## (100) orthorhombic ordered In0.4Ga0.6P surface in Imm2, orthorhombic, film thickness 4.0 Å
PBE0@PBE results
calculated band gap: 3.20 eV
measured: In0.4Ga0.6P (alloy, F-43m): optical gap = 1.85 eV (approximate, 3.5-4 nm film made by ion implantation on GaP(111), optical absorption)

## cubic ordered Ge2.5Si0.5N4 in F-43m, cubic, neutral V_N defect (next to 4 Ge), supercell of 28 atoms
revPBE+D3(BJ) results
calculated max. energy gap near EF: 0.875 eV
calculated ε(lowest unoccupied) − ε(highest occupied): 0.000 eV

## (110) tetragonal CoAgCu surface in I4mm, tetragonal, film thickness 9.2 Å
PW91 results
work function Φ: 4.28 eV

## rhombohedral TaAl in R-3m, rhombohedral, neutral V_Al defect, 32-atom supercell, Ta-rich conditions
MACE-MPA-0 (machine-learned potential) results
energy of formation: 2.12 eV

## (11-20) rhombohedral GaBAs2 surface in R3m, rhombohedral, film thickness 3.7 Å
DFT (PBE) results
nearest-neighbor distance averaged over all atoms: 2.116 angstrom
height difference between the highest and lowest nuclei in the film: 2.729 angstrom
smallest interatomic separation: 1.990 angstrom

## (11-20) rhombohedral Tl3AsSe3 surface in R3m, rhombohedral, film thickness 4.9 Å
revPBE results
calculated band gap: 1.82 eV
measured: bulk Tl3AsSe3 (R3m): band gap = 1.3 eV

## (11-20) trigonal Co2NiSi6 surface in P-3m1, trigonal, film thickness 3.8 Å
SevenNet-0 (machine-learned potential) results
γ_surf: 1.12 J m⁻²

## (110) chalcopyrite MgSiN2 surface in I-42d, tetragonal, film thickness 4.9 Å
HSE06@PBE results
calculated band gap: 3.20 eV
measured: bulk MgSiN2 (Pna21): band gap = 5.6 eV (X-ray emission and absorption)

## (11-20) rhombohedral ordered Cd0.5Zn0.5S surface in R3m, rhombohedral, film thickness 3.9 Å
HSE06 hybrid DFT results
conduction band minimum below the vacuum level: 3.20 eV

## hexagonal ordered ZnS0.5Se0.5 in P6_3mc, hexagonal
DFT (PBEsol) results
cell length a: 3.878 angstrom
lattice parameter c: 12.72 angstrom
theoretical density: 4.847 g/cc
nearest-neighbor distance averaged over all atoms: 2.346 angstrom
smallest interatomic separation: 2.312 angstrom

## tetragonal perovskite BaTiO3
DFT (PBE) results
cell length a: 3.991 angstrom
theoretical density: 5.813 g/cc
nearest-neighbor distance averaged over all atoms: 2.092 angstrom
mean nearest-neighbour (NN) distance of barium for a coordination number of 12: 2.871 angstrom
measured: a = 3.994, c = 4.038 Å (tetragonal, powder, X-ray diffraction), density = 5.9988 g/cm³ (tetragonal, single crystal, 298 K)

## CdAlGaSe4 in C2
HSE06 hybrid DFT results
calculated band gap: 2.65 eV

## CrPtTe2 in P-3m1, (11-20) surface, 8.4 Å film
DFT (PBEsol) results
magnetization M: 0.76 μB per atom

## TaNbO5 in Pmn21, (100) surface, 7.7 Å film
DFT (PBEsol) results
ionization potential: 6.36 eV

## Ti2CN in P4/mmm, neutral Ti vacancy (next to 2 C and 4 N), 32-atom cell, from the pure elements
PET-MAD-S 1.6 (machine-learned potential) results
energy of formation: 5.55 eV

## hexagonal GaS, atomically thin sheet, layer count 2
HSE06 hybrid DFT results
calculated band gap: 2.85 eV
measured: GaS (hexagonal layered, P63/mmc): optical gap = 3.02 eV (few layers, film, 2 layers, UV-visible absorption spectroscopy)

## rhombohedral ordered Ge0.9Sn0.1 in R3m, rhombohedral, neutral V_Ge defect (site 4 of 9), 30-atom supercell, Sn-rich conditions
DFT (PBEsol) results
remark: doubtful
energy of formation: 2.45 eV

## monoclinic SnGe2N4 in P2_1/m, monoclinic
DFT (PBEsol) results
remark: doubtful
ε(0): 12.9

## (001) orthorhombic TaMo2 surface in Cmcm, orthorhombic, film thickness 6.7 Å
WC results
work function Φ: 4.45 eV

## sillimanite (Al2SiO5) in Pnma, orthorhombic, P_O defect (next to 1 Si), on 1 of 20 sublattice sites
DFT-LDA results
total magnetization of the cell: 1 μB
maximum atom-resolved spin moment: 0.728 μB

## In2Al2S5O in C2, (100) surface, 9.1 Å film
DFT (PBEsol) results
conduction band minimum below the vacuum level: 4.62 eV

## (100) monoclinic AlTaO4 surface in C2/m, monoclinic, film thickness 17.4 Å
DFT-LDA results
conduction band minimum below the vacuum level: 4.19 eV

## LaY3O6 in P3m1, (11-20) surface, 5.6 Å film
r2SCAN meta-GGA results
conduction band minimum below the vacuum level: 1.09 eV

## trigonal Mg2H2O3 in P-3m1, trigonal, P_O defect (6-fold site), on 1 of 12 sublattice sites
r2SCAN+D3(BJ) results
cell length a: 3.134 angstrom
lattice parameter c: 7.526 angstrom
⟨d⟩ from the doped site to its 6 NNs: 2.359 angstrom
relative change in volume per atom: 11.31 %

## (11-20) hexagonal HfVN2 surface in P-6m2, hexagonal, film thickness 8.9 Å
DFT (PBEsol) results
calculated band gap: 0.00 eV

## trigonal ordered Cd0.5Zn0.5O in P3m1, trigonal, neutral V_O defect (next to 1 Cd and 3 Zn), relative to the pure elements, supercell of 36 atoms
PBEsol+D3(BJ) results
remark: doubtful: it includes the strain energy of another functional's geometry
energy of formation: 3.46 eV

## (11-20) hexagonal RuIr surface in P-6m2, hexagonal, film thickness 5.4 Å
DFT (PBEsol) results
work function Φ: 4.81 eV

## GaAl4As5 in Cm, (010) surface, 6.0 Å film
r2SCAN meta-GGA results
conduction band minimum below the vacuum level: 4.94 eV

## trigonal ZrTaAlC in P-3m1, trigonal
PET-OMAD-S (machine-learned potential) results
ΔHf: -0.63 eV atom⁻¹

## Ge7Si in P3m1
r2SCAN meta-GGA results
cell length a: 3.981 angstrom
lattice parameter c: 13.06 angstrom

## tetragonal Ca3LaIn4 in I-4m2, tetragonal
PET-OMat-S (machine-learned potential) results
ΔHf: -0.50 eV atom⁻¹

## tetragonal HfO2
PET-MAD-S 1.6 (machine-learned potential) results
atomic volume: 11.1 A^3/atom
measured: HfO2 (P21/c): volume = 11.53 Å³/atom (diffraction)